DFT results

SiC (silicon carbide) in R-3m was studied in PBE+D3 (remark: without LO-TO splitting), where its top optical phonon equals 894 cm⁻¹. In the lab, SiC (3-layer polytype, F-43m) shows a highest zone-centre phonon of 795 cm⁻¹ (Raman).
Within r²SCAN, Si2GeSn in P3m1 (remark: without LO-TO splitting) is found to have a top optical phonon of 388 cm⁻¹.
Within GGA-PBE, rutile germanium dioxide in P42/mnm ((001) in-plane biaxial strain of +3%) (remark: without LO-TO splitting) is found to have a top optical phonon of 741 cm⁻¹. Experiment gives unstrained GeO2 (rutile-type, P42/mnm) a highest zone-centre phonon of 873 cm⁻¹ (300 K, micro-Raman spectroscopy).
Within GGA-PBE, MgInGe in F-43m (remark: without LO-TO splitting) is found to have a top optical phonon of 180 cm⁻¹.
Within MACE-MPA-0 (machine-learned potential), Sr2ScTaO6 in C2/c ((001) in-plane biaxial strain of +0.5%) (remark: without LO-TO splitting) is found to have a top optical phonon of 784 cm⁻¹.
Within MACE-MPA-0 (machine-learned potential), TaSbS5 in I4mm (remark: without LO-TO splitting) is found to have a top optical phonon of 443 cm⁻¹.
Within PET-MAD-S 1.6 (machine-learned potential), Mg4SiGe in R-3m (-0.8% biaxial strain in the (0001) plane) (remark: without LO-TO splitting) is found to have a top optical phonon of 302 cm⁻¹.
ScInN2 in P4/mmm (+1.5% uniaxial strain along [001]) was studied in MS2 (remark: without LO-TO splitting), where its top optical phonon equals 495 cm⁻¹.
Ir11Ni in P-6m2 (under an applied pressure of 4 GPa) was studied in GGA-PBE (remark: without LO-TO splitting), where its top optical phonon equals 253 cm⁻¹.
Within GGA-PBEsol, ordered Sc0.25Al0.75N in P3m1 (remark: without LO-TO splitting) is found to have a top optical phonon of 795 cm⁻¹.
Within PET-MAD-S 1.6+D3(BJ) (machine-learned potential), BaBiS2F in P4/nmm (remark: without LO-TO splitting) is found to have a top optical phonon of 377 cm⁻¹.
Sn2LaTaO6 in Pmm2 was studied in GGA-PBEsol (remark: without LO-TO splitting), where its top optical phonon equals 859 cm⁻¹.
Within GGA-PBE, Hg4Zn4S7Se in P3m1 (-4.5% strain along [0001], no Poisson relaxation) (remark: without LO-TO splitting) is found to have a top optical phonon of 336 cm⁻¹.
Within EAM (force field), Fe2Pt3Pd3 in P-4m2 (remark: without LO-TO splitting) is found to have a top optical phonon of 222 cm⁻¹.
Bi2S3 (bismuth sulfide) in R-3m ((0001) in-plane biaxial strain of +0.75%) was studied in rev-vdW-DF2 (remark: without LO-TO splitting), where its top optical phonon equals 254 cm⁻¹.
Within GFN1-xTB (tight binding), Ge5Si in P3m1 ((0001) in-plane biaxial strain of +1%) (remark: without LO-TO splitting) is found to have a top optical phonon of 307 cm⁻¹.
Within PET-OMat-S (machine-learned potential), La2AuAgSb4 in P-4m2 (remark: without LO-TO splitting) is found to have a top optical phonon of 146 cm⁻¹.
Within PET-OMat-S+D3(BJ) (machine-learned potential), Be2AsI in P3m1 (remark: without LO-TO splitting) is found to have a top optical phonon of 613 cm⁻¹.
CsHg4As3 in P4/mmm was studied in GGA-PBE (remark: without LO-TO splitting), where its top optical phonon equals 119 cm⁻¹.
Within GGA-PBE, NaMgAs in P4/nmm (remark: without LO-TO splitting) is found to have a top optical phonon of 304 cm⁻¹.
antiperovskite Sc3SnC was studied in r²SCAN (remark: without LO-TO splitting), where its top optical phonon equals 503 cm⁻¹.
Within PET-MAD-S 1.6 (machine-learned potential), ScAs2S4I in P4/mmm (remark: without LO-TO splitting) is found to have a top optical phonon of 277 cm⁻¹.
Within PET-OMat-S (machine-learned potential), Na5YSe2S2 in P21 (remark: without LO-TO splitting) is found to have a top optical phonon of 301 cm⁻¹.
CsCl-type nickel monoaluminide ((001) in-plane biaxial strain of +1%) was studied in r²SCAN (remark: without LO-TO splitting), where its top optical phonon equals 309 cm⁻¹.